DFT results

[DFT (PBE)] PtIn2 (Fm-3m): formation energy = -0.48 eV per atom
[MACE-MPA-0 (machine-learned potential)] MgHfSi (magnesium hafnium silicide) (P63/mmc, #194): bulk modulus = 109 GPa
[DFT (PBEsol)] NiSc (Pm-3m), +3% biaxial strain in the (001) plane, other dimensions held: lowest optical phonon at the zone centre (negative if imaginary) = 174.3 cm⁻¹
[GFN1-xTB (tight binding)] Ga3Al3As5Sb (P3m1, #156), +2% biaxial strain parallel to (0001), zero out-of-plane strain: lowest optical phonon at the zone centre (negative if imaginary) = 27.82 cm⁻¹
[LAK] alpha-alumina (R-3c, #167), biaxial ε∥ = -2.4%, (0001) plane: hole mass (harmonic mean over directions) = 1.270 m_e
[DFT-LDA] Al2PAs (R3m, #160): lowest optical phonon at the zone centre (negative if imaginary) = 89.14 cm⁻¹
[DFT (PBE)] HfGeSn2O8 (Pmm2, #25): calculated band gap = 0.94 eV
[DFT (PBEsol)] TiSi2C2Sn (P3m1, #156): formation energy = 0.45 eV per atom
[WC] Pb2TiTaO6 (P4/mmm), at 12 GPa: density of states within about 0.2 eV of the Fermi level = 0.264 states/eV per atom
[MACE-MPA-0 (machine-learned potential)] Hf2VN3 (hafnium vanadium nitride) (P-3m1, #164): lowest optical phonon at the zone centre (negative if imaginary) = 62.23 cm⁻¹
[DFT (PBEsol)] perovskite KMgF3 (Pm-3m): lattice constant a = 3.985 Å, density = 3.160 g/cm³, mean distance to the nearest neighbour = 2.157 Å, shortest distance from K to its first shell of neighbours = 2.818 Å, longest distance from K to its first shell of neighbours = 2.818 Å; vs measured: a = 4.01 Å (perovskite, cubic or pseudocubic cell), density 3.2 g/cm³
[AM05] Ga6P2AsSb3 (Pm, #6) (remark: doubtful: it includes the strain energy of another functional's geometry): formation energy = -0.20 eV per atom
[DFT (PBE)] Cs3KRb2Cl3Br3 (Cmm2, #35), biaxial ε∥ = +3.6%, (010) plane: longest distance from Rb to its first shell of neighbours = 4.490 Å, strain normal to the (010) plane = -2.954 %
[GFN1-xTB (tight binding)] 4H-silicon carbide (P63mc, #186), biaxial ε∥ = +1.6%, (11-20) plane: volume = 11.6 Å³ per atom; vs measured: unstrained SiC (51-layer polytype, R3m): volume 10.34 Å³/atom (diffraction)
[PBE+U] Rb2Co6O7 (Pnnm): largest spin moment on one atom = 2.640 μB
[MACE-MPA-0 (machine-learned potential)] Ta2Al3C4 (tantalum aluminum carbide) (P63/mmc, #194): volume = 11.3 Å³ per atom